- AgGaO2 (space group R3m, rhombohedral): PET-OMat-S (machine-learned potential) volume 12.1 A^3/atom; vs measured: AgGaO2 (Pna21): volume = 13.59 Å³/atom (293 K, diffraction)
- GeSi2O6 (space group C2, monoclinic), +1.2% uniaxial strain along [001]: rigid-ion Morse (force field) strain-induced change in total energy 0.470 meV per atom, uniaxial normal stress (compression negative) 0.904 GPa
- Zr2VTiSe8, 2D form: DFT (PBEsol) workfunction 5.37 eV
- Zn4Sn2SiGeN8 (space group P1, triclinic): DFT (PBE) unit-cell edge length a 5.351 Å, length of lattice vector b 5.658 Å, cell length c 6.593 Å, calculated density 5.920 g/cm3, mean distance to the closest neighbouring atom 1.912 Å, shortest Zn–neighbor distance in the first coordination shell 2.027 Å
- Ni5BiAs (space group Fd-3m, cubic): DFT (PBE) volume 13.9 A^3/atom
- Mg3ZnSi4N8 (space group P1): optB88-vdW conduction-band effective mass 0.35 m_e
- ordered Hf0.25Zr0.75C (space group C2/m, monoclinic), +3% biaxial strain in the (010) plane: SCAN DOS near E_F (about ±0.2 eV) 0.132 states/eV per atom
- SnZrSe2Te2, 2D form: DFT (PBE) (remark: doubtful) workfunction 5.42 eV
- CdSnSiGeO7 (space group P1, triclinic), -2.4% uniaxial strain along [010]: PET-OMAD-S (machine-learned potential) volume 12.4 A^3/atom
- Al2AsSb (space group P-4m2): hybrid DFT (HSE06) calculated smallest direct gap 1.303 eV
- Hf3GeO8 (space group Pmm2, orthorhombic), at 6 GPa: DFT (PBEsol) calculated E_g 2.17 eV
- WMo2Si6 (space group C222, orthorhombic): DFT (PBEsol) longest Mo bond length in the first coordination shell 2.667 Å
- BaSnZr2O6 (space group Pmm2, orthorhombic), +0.5% biaxial strain in the (001) plane: DFT (PBEsol) strain-induced change in total energy 0.543 meV per atom, direction-averaged in-plane stress σ_ip (positive for tension) 1.167 GPa
- omeiite (OsAs2) (space group Pnnm, orthorhombic): DFT (r2SCAN) lowest zone-centre optic mode frequency (negative when imaginary) 137.1 cm^-1
- PtTeSe (space group P3m1, trigonal): PBE+D3(BJ) formation enthalpy -0.38 eV per atom
- InNbSe2Te2 (space group P-6m2, hexagonal): r²SCAN+D3(BJ) DOS near E_F (about ±0.2 eV) 1.148 states/eV per atom
- defect chalcopyrite CdIn2Te4 (space group I-4), +0.8% uniaxial strain along [001]: DFT (PBEsol) (remark: without LO-TO splitting) highest-frequency Γ mode without LO–TO splitting 174 cm^-1; vs measured: unstrained CdIn2Te4 (I-42m): highest zone-centre phonon = 169 cm⁻¹ (infrared reflectivity)
- SnGeSe2 (space group R-3m): hybrid DFT (HSE06) (remark: doubtful: the gap is so narrow that the bands may be crossed or inverted) calculated smallest direct gap 0.086 eV
- KSrVO4 (space group Pnma, orthorhombic), +3% biaxial strain in the (100) plane: DFT (PBE) (remark: doubtful) conduction-band effective mass 5.03 m_e
- alpha-NiS, -1.2% biaxial strain in the (0001) plane: DFT-LDA volume 12.3 A^3/atom; vs measured: unstrained NiS (P63/mmc): volume = 13.71 Å³/atom (300 K, diffraction)
- InGaScAlO6 (space group Cm, monoclinic): SevenNet-0 (machine-learned potential) formation enthalpy -2.42 eV per atom
- Y2Sc3GaN6 (space group Cm, monoclinic): SCAN (remark: doubtful: it includes the strain energy of another functional's geometry) formation enthalpy -1.73 eV per atom
- GeSc2Se2Te2 (space group R3m): DFT-LDA (remark: doubtful: it includes the strain energy of another functional's geometry) formation enthalpy -1.05 eV per atom
- SrSnO3 (space group Cmcm, orthorhombic): DFT (PBEsol) ΔE (vs. Pm-3m phase) 4.22 meV per atom